[DFT (PBEsol)] Mn2SSe in R-3m: lattice parameter a = 3.653 Å, cell length c = 17.72 Å
[DFT (PBEsol)] Au3Ag3Sn2 in P-6m2, hexagonal, bismuth incorporated on the tin sublattice (Bi_Sn) (site 1 of 2), 25% Bi-doped: lattice parameter a = 6.050 Å, cell length c = 4.747 Å, mean dopant–neighbour distance over the 12 closest atoms = 3.021 Å, lattice volume change on a per-atom basis = 2.216 %
[rev-vdW-DF2] CrTaS4 in P-6m2, Mn substituting for Cr, 1 in 4: lattice parameter a = 3.201 Å, cell length c = 11.99 Å, mean dopant–neighbour distance over the 6 closest atoms = 2.314 Å, lattice volume change on a per-atom basis = 0.150 %
[DFT (PBEsol)] MgSiN2 in P3m1, trigonal, antimony incorporated on the silicon sublattice (Sb_Si), sublattice concentration 1/9: lattice parameter a = 3.142 Å, cell length c = 5.275 Å, mean shortest interatomic distance from the doping site = 1.926 Å, lattice volume change on a per-atom basis = 3.755 %
[DFT (PBE)] Ge3N4 in I-43d, cubic, antimony incorporated on the germanium sublattice (Sb_Ge), sublattice concentration 1/12: lattice parameter a = 6.960 Å, mean dopant–neighbour distance over the 4 closest atoms = 2.087 Å, lattice volume change on a per-atom basis = 3.803 %
[DFT (PBE)] MgZnSSe in P3m1: lattice parameter a = 4.054 Å, cell length c = 6.583 Å, crystallographic density Dx = 3.557 g/cm³, mean nearest-neighbor separation = 2.419 Å, minimum nearest-neighbour distance = 2.364 Å
[DFT (PBE)] Ge3Si5 in Cm: lattice parameter a = 13.07 Å, b = 3.946 Å, cell length c = 6.830 Å
[DFT-LDA] Pd2InAs in Pmn2_1, orthorhombic: lattice parameter a = 3.544 Å, b = 6.184 Å, cell length c = 6.215 Å, crystallographic density Dx = 9.816 g/cm³, mean nearest-neighbor separation = 2.557 Å, minimum nearest-neighbour distance = 2.492 Å
[DFT (r2SCAN)] NaBiS2 in R-3m, rhombohedral, arsenic incorporated on the sulfur sublattice (As_S), sublattice concentration 1/14: lattice parameter a = 4.047 Å, cell length c = 20.36 Å, mean dopant–neighbour distance over the 6 closest atoms = 2.931 Å, lattice volume change on a per-atom basis = 0.720 %
[DFT (PBE)] NiGa2S4, tin incorporated on the gallium sublattice (Sn_Ga) in a sheet, sublattice concentration 1/8 (remark: not the ground state): lattice parameter a = 3.685 Å, thickness t measured between outermost atomic centres = 9.116 Å, mean dopant–neighbour distance over the 4 closest atoms = 2.546 Å, relative variation of the area per atom = 1.210 %
[DFT (PBE)] SnGe2O6 in C2, monoclinic: lattice parameter a = 9.359 Å, b = 5.053 Å, cell length c = 5.954 Å, crystallographic density Dx = 4.246 g/cm³, mean nearest-neighbor separation = 1.788 Å, lattice parameter β (conventional cell) = 90.27 deg
[DFT (PBEsol)] RbMg4YSb4 in P2/m, monoclinic: lattice parameter a = 7.638 Å, b = 4.665 Å, cell length c = 8.187 Å, crystallographic density Dx = 4.319 g/cm³, mean nearest-neighbor separation = 2.912 Å, average distance from Y to its 6 nearest neighbors = 3.213 Å
[DFT (PBEsol)] Co2Pt3Ni in C2/m, monoclinic: lattice parameter a = 13.71 Å, b = 2.667 Å, cell length c = 4.496 Å, crystallographic density Dx = 16.16 g/cm³, mean nearest-neighbor separation = 2.582 Å, lattice parameter β (conventional cell) = 107.8 deg
[DFT (r2SCAN)] PtCuAsS2 in Cmc2_1, orthorhombic: lattice parameter a = 3.767 Å, b = 15.83 Å, cell length c = 5.871 Å; vs lab value: a = 3.756, b = 15.876, c = 5.852 Å (diffraction, on the paper's own axes)
[DFT (PBE)] ScTaO4 in C2/c, monoclinic, lanthanum incorporated on the scandium sublattice (La_Sc), sublattice concentration 1/4: lattice parameter a = 6.924 Å, b = 10.96 Å, cell length c = 5.023 Å, mean dopant–neighbour distance over the 8 closest atoms = 2.445 Å, lattice volume change on a per-atom basis = 5.934 %
[DFT (PBEsol)] Fe3O4 in I4_1/amd, tetragonal (remark: not the ground state): lattice parameter a = 5.704 Å, cell length c = 8.063 Å
[DFT (PBE)] GaInO3 in R3c: lattice parameter a = 5.324 Å, cell length c = 14.02 Å
[DFT (PBEsol)] ordered Ga0.25Al0.75N in P-43m, cubic, silicon incorporated on the aluminum sublattice (Si_Al), sublattice concentration 1/12: lattice parameter a = 4.396 Å, mean dopant–neighbour distance over the 4 closest atoms = 1.782 Å, lattice volume change on a per-atom basis = -0.710 %
[DFT (PBEsol)] olivine-type MgAl2S4, germanium incorporated on the aluminum sublattice (Ge_Al) (4-fold site), sublattice concentration 1/8: lattice parameter a = 12.47 Å, b = 7.184 Å, cell length c = 5.961 Å, mean dopant–neighbour distance over the 4 closest atoms = 2.363 Å, lattice volume change on a per-atom basis = 0.655 %
[DFT (PBE)] ScB2 in Cmmm, orthorhombic: lattice parameter a = 3.144 Å, b = 5.447 Å, cell length c = 3.527 Å, crystallographic density Dx = 3.660 g/cm³, mean nearest-neighbor separation = 2.054 Å, average distance from Sc to its 12 nearest neighbors = 2.531 Å; vs lab value: ScB2 (hexagonal, P6/mmm): density 3.67 g/cm³
[DFT (r2SCAN)] ScOs2 in P6_3/mmc, hexagonal, zirconium incorporated on the scandium sublattice (Zr_Sc), 8.33% Zr-doped: lattice parameter a = 5.175 Å, cell length c = 8.572 Å, mean dopant–neighbour distance over the 16 closest atoms = 3.083 Å, lattice volume change on a per-atom basis = 0.112 %
[r2SCAN+D3(BJ)] In2Ga4SeS5 in Cm, monoclinic: lattice parameter a = 19.16 Å, b = 3.698 Å, cell length c = 9.115 Å, crystallographic density Dx = 4.361 g/cm³, mean nearest-neighbor separation = 2.389 Å, lattice parameter β (conventional cell) = 118.2 deg
[DFT (PBE)] Ti4C3N in Pm-3m: lattice parameter a = 4.309 Å
[DFT (r2SCAN)] Ba2HfZrO6 in P4/mmm, tetragonal, indium incorporated on the hafnium sublattice (In_Hf), sublattice concentration 1/4: lattice parameter a = 4.198 Å, cell length c = 8.396 Å, mean dopant–neighbour distance over the 6 closest atoms = 2.160 Å, lattice volume change on a per-atom basis = 0.967 %
[DFT (PBE)] Zr3ScN4 in Pm-3m, O substituting for N (next to 2 Sc and 4 Zr), 1 in 16: lattice parameter a = 4.576 Å, mean dopant–neighbour distance over the 6 closest atoms = 2.353 Å, lattice volume change on a per-atom basis = 0.074 %
[DFT (PBEsol)] MgCdZn2Se4 in Pm, monoclinic, gallium incorporated on the zinc sublattice (Ga_Zn) (site 2 of 2), 12.5% Ga-doped: lattice parameter a = 7.151 Å, b = 4.128 Å, cell length c = 7.172 Å, mean dopant–neighbour distance over the 4 closest atoms = 2.571 Å, lattice volume change on a per-atom basis = 1.404 %
[DFT (PBEsol)] LuScSi2O7 in C2, monoclinic, nitrogen incorporated on the oxygen sublattice (N_O) (site 3 of 4), sublattice concentration 1/21: lattice parameter a = 6.635 Å, b = 8.648 Å, cell length c = 4.714 Å, mean dopant–neighbour distance over the 2 closest atoms = 1.702 Å, lattice volume change on a per-atom basis = 0.539 %
[rVV10] GeSb2S4 in R3m, rhombohedral, silicon incorporated on the antimony sublattice (Si_Sb) (site 1 of 2), sublattice concentration 1/8: lattice parameter a = 3.882 Å, cell length c = 38.55 Å, mean dopant–neighbour distance over the 6 closest atoms = 2.720 Å, lattice volume change on a per-atom basis = -1.326 %
[DFT (PBEsol)] SrTaNO2 in C2/m, monoclinic, yttrium incorporated on the strontium sublattice (Y_Sr) (site 1 of 2), sublattice concentration 1/8: lattice parameter a = 11.34 Å, b = 7.986 Å, cell length c = 5.705 Å, mean dopant–neighbour distance over the 12 closest atoms = 2.788 Å, lattice volume change on a per-atom basis = -0.990 %
[DFT (PBE)] Ca2ZnGe3H2 in Pm, monoclinic, lithium incorporated on the calcium sublattice (Li_Ca) (site 1 of 2), sublattice concentration 1/8: lattice parameter a = 4.871 Å, b = 4.070 Å, cell length c = 7.222 Å, mean dopant–neighbour distance over the 3 closest atoms = 2.466 Å, lattice volume change on a per-atom basis = 0.141 %
[DFT (r2SCAN)] Ga4AsPSb2 in Pm, monoclinic: lattice parameter a = 6.790 Å, b = 4.120 Å, cell length c = 7.132 Å
[DFT (PBEsol)] Li in P-3m1, trigonal, silver substitutional (Ag_Li), sublattice concentration 1/72: lattice parameter a = 3.053 Å, cell length c = 4.980 Å, mean dopant–neighbour distance over the 12 closest atoms = 2.919 Å, lattice volume change on a per-atom basis = -1.415 %